Simulation summary

Q: What does r2SCAN meta-GGA give for Y4BNS2 (P2/m)?
A: The volume is 19 Å³/atom.

Q: What does PET-MAD-S 1.6 (machine-learned potential) give for lanthanum scandate (P-6m2)?
A: The bulk modulus is 115 GPa.

Q: What does WC give for MgMo2O4 (Fd-3m) (at 3 GPa)?
A: The calculated band gap is 0.0 eV.

Task: estimate the DFT (PBEsol) result for Au2AlBSe4 (I-4) (remark: doubtful: the gap is so narrow that the bands may be inverted).
Answer: hole mass (harmonic mean over directions) 0.121 m_e

Q: What does DFT (PBEsol) give for Sr2IrZnC (P4/mmm)?
A: The bulk modulus is 70 GPa.

Task: estimate the DFT (PBEsol) result for CaC2-type barium peroxide (-4.5% biaxial strain in the (110) plane, other dimensions held).
Answer: energy relative to the unstrained cell 49.75 meV/atom and mean in-plane stress, positive in tension -12.29 GPa

Q: What does SevenNet-0 (machine-learned potential) give for YSc3Cu4 (P4/mmm)?
A: The volume is 18 Å³/atom.

Task: estimate the HSE06 hybrid DFT result for L12 TiIr3 (Pm-3m).
Answer: volume 14 Å³/atom
Experimentally, it has a volume of 14.36 Å³/atom (diffraction).

Task: estimate the DFT-LDA result for NbZr3 (Pmm2).
Answer: density of states within about 0.2 eV of the Fermi level 1.170 states/eV per atom and mean Fermi velocity 3.491 10⁵ m/s

Q: What does vdW-DF3-opt1 give for Rb2AgF3 (Immm)?
A: The formation energy is -2.2 eV/atom.

Q: What does DFT (PBEsol) give for SnPbGe7Si (Cm)?
A: The volume is 25 Å³/atom.

Task: estimate the DFT (PBEsol) result for Sr2CoRuFe2Si4 (C222).
Answer: bulk modulus 85 GPa